HfMoTiC3 in P3m1, no. 156; PBEsol; mean atomic volume 13.4 Å³ per atom
AuNi5 in P4/mmm, no. 123; PBEsol; mean atomic volume 11.6 Å³ per atom
AsSeI in P2_1/m, no. 11; HSE06+D3(BJ); mean atomic volume 28.3 Å³ per atom [experiment: AsSeI (P21/c): volume = 30.09 Å³/atom (diffraction)]
Sc2O2Te in P-3m1, no. 164; PBEsol; mean atomic volume 15.5 Å³ per atom
ordered Mg0.5Zn0.5O in R3m, no. 160, 6 GPa; r2SCAN; mean atomic volume 11.4 Å³ per atom
Nb3Zr in Fm-3m, no. 225; PBEsol+SOC; mean atomic volume 18.4 Å³ per atom
Cd7S2Se2Te3 in R3m; Stillinger-Weber (force field); mean atomic volume 29.4 Å³ per atom
NiCoZr2 in P2_1/m, no. 11, 8 GPa; HISS; mean atomic volume 15.3 Å³ per atom
Ta4ZrNbW2Co4 in Amm2, -0.75% biaxial strain in the (001) plane; PBEsol; mean atomic volume 14.9 Å³ per atom
Li3MoS3F3 in R3; BEEF-vdW; mean atomic volume 15.8 Å³ per atom
SnGe2C in R3m, no. 160; SG4; mean atomic volume 19.1 Å³ per atom
SnIn2ZnAs4 in I-42m, no. 121; PET-OMat-S (machine-learned potential); mean atomic volume 28.0 Å³ per atom
BaCaBiF in P4/nmm; PET-MAD-S 1.6 (machine-learned potential); mean atomic volume 30.5 Å³ per atom
Ca4PTe2Cl in I4/mmm, no. 139; PET-OMAD-S (machine-learned potential); mean atomic volume 28.3 Å³ per atom
ordered Cd0.25Zn0.75Se0.5Te0.5 in Pm, no. 6; HSE06; mean atomic volume 27.5 Å³ per atom
Mg2IrCu3 in R-3m; r2SCAN; mean atomic volume 14.5 Å³ per atom
scheelite-type VScO4, biaxially strained by +1.5% in the (001) plane; r2SCAN+D3(BJ); mean atomic volume 10.5 Å³ per atom [experiment: unstrained VScO4 (I41/amd): volume = 11.79 Å³/atom (296 K, diffraction)]
YZr3Al8 in P3m1; HSE06; mean atomic volume 18.2 Å³ per atom
AlRuNb4N2 in P-6m2, no. 187; r2SCAN+D3(BJ)-ATM; mean atomic volume 13.9 Å³ per atom
Ag5BrI4 in I4/mmm, +2% biaxial strain in the (110) plane; r2SCAN; mean atomic volume 28.5 Å³ per atom
rutile SnO2 in P42/mnm, -2% uniaxial strain along [001]; PBEsol; mean atomic volume 12.1 Å³ per atom [experiment: unstrained SnO2 (P42/mnm): volume = 11.91 Å³/atom (diffraction)]
AgScTe2 in R3m, no. 160; PBEsol; mean atomic volume 28.2 Å³ per atom
CaMg3Se4 in Cm, at 1 GPa; PET-OMat-S (machine-learned potential); mean atomic volume 26.3 Å³ per atom
ordered FrCs1.5Rb0.5H3 in Cm, no. 8; r2SCAN; mean atomic volume 32.2 Å³ per atom